DFT results

Experiment gives MoP (P-6m2) a volume of 14.35 Å³/atom (diffraction). We ran PET-MAD-S 1.6 (machine-learned potential) on hexagonal molybdenum phosphide and found that its mean atomic volume is 14.4 A^3/atom. We ran PBEsol on Zn₂PI (R3m) (at 1 GPa) and found that its ΔV/V is -3.141 %. When Li2MnV3O8 (R3m) is calculated with MACE-MPA-0 (machine-learned potential), the single-crystal elastic constant C44 is 18.83 GPa, the isotropic Poisson ratio (VRH) is 0.377, the longitudinal sound velocity vl (polycrystalline) is 6.793 km/s, the transverse sound velocity vt of the polycrystalline aggregate is 3.021 km/s and the Debye temperature from elastic constants is 455.3 K. When Cu₂NiTi₃S₈ (R3̄m) (-1.6% biaxial strain in the (0001) plane) is calculated with PBE, the average DOS within approximately ±0.4 eV of the Fermi level is 0.427 states/eV per atom, the near-EF spin polarization is 10.23 %, the largest atomic spin magnetic moment is 0.706 μ_B, the strain energy per atom is 4.528 meV/atom and the half-trace of the in-plane stress tensor (compression negative) is -2.413 GPa. We ran PBE+D3(BJ) on InS (R3m) and found that its lowest ω_opt(Γ) (< 0 if imaginary) is 45.26 1/cm. We ran PBE+U on KMnSbO4 (R-3) and found that its heat of formation is -1.94 eV per atom. We ran r2SCAN on GdIn (Pm-3m) (on the lattice of CaIn) and found that its average electron speed at the Fermi level is 5.203 10⁵ m/s and its largest atomic spin magnetic moment is 6.959 μ_B. When tetragonal trinickel phosphide is calculated with revPBE, the average DOS within approximately ±0.4 eV of the Fermi level is 0.666 states/eV per atom. When Ga₇P₅As₂ (R3m) (+3% biaxial strain in the (10-10) plane, other dimensions held) is calculated with revPBE+D3, the calculated lowest direct bandgap is 0.611 eV. We ran PET-OMat-S (machine-learned potential) on Ni₄GeSi₃ (R3) and found that its mean atomic volume is 11.9 A^3/atom. When Ba2NiTl2O6 (Aea2) is calculated with r2SCAN, the largest atomic spin magnetic moment is 1.490 μ_B. We ran r2SCAN on a sheet of Si3H (-2% biaxial strain in its plane) and found that its CBM depth below vacuum is 3.51 eV. When Eu2STe (P4/mmm) is calculated with PBEsol (remark: doubtful), the average DOS within approximately ±0.2 eV of the Fermi level is 0.776 states/eV per atom and the near-EF spin polarization is 82.17 %. When TiMoN₂ (P6̄m2) (+0.8% biaxial strain in the (0001) plane) is calculated with LAK, the average DOS within approximately ±0.2 eV of the Fermi level is 0.271 states/eV per atom and the average electron speed at the Fermi level is 2.144 10⁵ m/s. We ran r2SCAN on HfWV₂O₈ (Cmmm) (spins ferromagnetic) and found that its total magnetic moment per atom is 0.33 μB per atom. When a 2D sheet of lead(II) oxide (PbO) (on the lattice of SnO) is calculated with r2SCAN (remark: doubtful: two programs disagree under PBEsol), the ionisation energy is 5.25 eV. When Ti₈Si₅Ge₃ (C2/m) (-3% biaxial strain in the (100) plane, other dimensions held) is calculated with PBE, the average nearest-neighbor distance is 2.559 Å, the shortest bond length from Ti to its first coordination sphere is 2.535 Å and the longest Ti bond length in the first coordination shell is 3.060 Å. When Si3Ge5 (P-43m) is calculated with LDA, the electron effective mass is 0.10 m0. In experiments on unstrained AlP (zincblende, F-43m), the zone-centre TO phonon is 54.5 meV. When zinc-blende aluminum phosphide (F4̄3m) (+0.75% biaxial strain in the (001) plane) is calculated with r2SCAN (remark: without LO-TO splitting), the maximum zone-center phonon frequency (no LO-TO splitting) is 435 1/cm. When AgCuS₂ (P2₁/c) (+2.4% biaxial strain in the (001) plane, other dimensions held) is calculated with PBE, the average DOS within approximately ±0.2 eV of the Fermi level is 0.409 states/eV per atom, the strain energy per atom is 7.838 meV/atom and the half-trace of the in-plane stress tensor (compression negative) is 2.582 GPa. We ran PBEsol0 on Ag₈O₃S (P4̄2m) and found that its calculated energy band gap is 2.12 eV. We ran PBEsol on PbCdS₂O₆ (Pm) (+3% uniaxial strain along [001]) (remark: doubtful) and found that its shortest bond length from Cd to its first coordination sphere is 2.394 Å. When Ga₅Al₃N₈ (P3m1) is calculated with HSE06@PBE, the calculated energy band gap is 3.78 eV. When Li₂FeP₂S₆ (P312) (+1.5% biaxial strain in the (0001) plane) is calculated with PBEsol, the total magnetic moment per atom is 0.36 μB per atom.